Calculated properties

formula & symmetry & case & experimental value & functional & remark & result \\
\hline
tetragonal La1 Mg1 Y1 & No. 107 & - & - & PET-OMat-S (machine-learned potential) & - & formation energy -0.1 eV per atom \\
rhombohedral C1 N1 O1 Rb1 & No. 160 & - & - & PBE0 & - & theoretical band gap 6.4 eV \\
rhombohedral Al2 B4 Hf3 & No. 155 & - & - & PBEsol & - & transverse speed of sound in a polycrystal 3.705 km/s; elastic Debye temperature 529.4 K \\
orthorhombic Ag1 Ga1 S1 Se1 & No. 24 & - & - & HSE06 & - & volume 23 Å³ per atom \\
trigonal As2 Rh2 Sr1 & No. 154 & lattice parameters set to SrRh2P2 values & - & r2SCAN & - & lowest optical phonon at the zone centre (negative if imaginary) 87.02 cm⁻¹ \\
monoclinic Ag1 C1 N1 O1 & No. 11 & - & - & DD-r²SCANH & - & theoretical band gap 5.7 eV \\
rhombohedral Bi2 Ge1 Te4 & No. 166 & - & formation enthalpy = -149.8 kJ/mol (powder, 298 K, EMF of concentration cells) & r²SCAN+rVV10 & - & formation energy -0.2 eV per atom \\
rhombohedral As1 Se2 Tl1 & No. 160 & - & - & LC-ωPBE+SOC & - & theoretical smallest direct gap 4.934 eV \\
monoclinic scandium niobate (ScNbO4) & No. 12 & - & - & PET-OMAD-S (machine-learned potential) & without LO-TO splitting & highest zone-center phonon 841 cm⁻¹ \\
monoclinic Bi2 In2 Si1 & No. 12 & - & - & HSE06 & - & volume 28 Å³ per atom \\
hexagonal tungsten mononitride & No. 187 & (10-10) in-plane biaxial strain of +2% & - & SevenNet-0 (machine-learned potential) & - & energy relative to the unstrained cell 14.72 meV/atom; mean in-plane stress, positive in tension 11.06 GPa \\
tetragonal ordered TiIn0.2Al0.8 & No. 123 & - & - & rev-vdW-DF2 & - & formation energy -0.4 eV per atom \\
KLiZnTe2 & I-4m2 & - & - & r2SCAN & - & mean lattice thermal conductivity at 300 K 1.201 W/(m K); lattice thermal conductivity across the c axis at 300 K 1.496 W/(m K); lattice thermal conductivity along the c axis at 300 K 0.612 W/(m K); mean lattice thermal conductivity at 300 K with a single isotope of each element 1.238 W/(m K) \\
Au2Cu2SnSb & I4mm & - & - & PBEsol+D3(BJ) & - & density of states within about 0.2 eV of the Fermi level 0.309 states/eV per atom \\
rhombohedral ordered Si0.5Sn0.5 & No. 166 & - & - & LAK & - & volume 28 Å³ per atom \\
Al6P2AsSb3 & P3m1 & -3% biaxial strain in the (11-20) plane & - & HSE06 & - & theoretical band gap 0.5 eV \\
monoclinic Cr3 Rb3 S5 Te1 & No. 8 & - & - & HSE06 & - & volume 23 Å³ per atom \\
Mn2Ge & P63/mmc & +0.5% biaxial strain in the (0001) plane & - & HSE06 & doubtful; without LO-TO splitting & highest zone-center phonon 216 cm⁻¹ \\
tetragonal F1 H2 Mg1 Rb1 & No. 123 & - & - & r2SCAN & - & static dielectric constant 8 \\
hexagonal Ag3 La1 Pd2 & No. 191 & - & - & PBEsol & - & formation energy -0.4 eV per atom \\
hexagonal Ag6 Al1 Ga3 La2 & No. 187 & - & - & PBEsol & - & elastic constant C33 144.6 GPa; elastic constant C44 39.78 GPa; Poisson's ratio (Hill average) 0.351; longitudinal speed of sound in a polycrystal 4.000 km/s; transverse speed of sound in a polycrystal 1.918 km/s; elastic Debye temperature 237.6 K \\
beta-aluminium titanate & - & - & formation enthalpy = -2625.5 kJ/mol (298 K) & LAK & doubtful: it includes the strain energy of another functional's geometry & formation energy -3.3 eV per atom \\
KLiPdCl6 & P312 & - & - & PET-OMat-S (machine-learned potential) & - & bulk modulus 14 GPa \\
monoclinic Mg3 Nb2 O8 & No. 12 & - & - & DD-RSH-CAM & - & theoretical smallest direct gap 7.961 eV \\